DFT results

formula, observed, method, V/N [Å³/atom]
stibnite-type Bi2S3, volume 24.91 Å³/atom (diffraction), r2SCAN+D3(BJ)-ATM, 25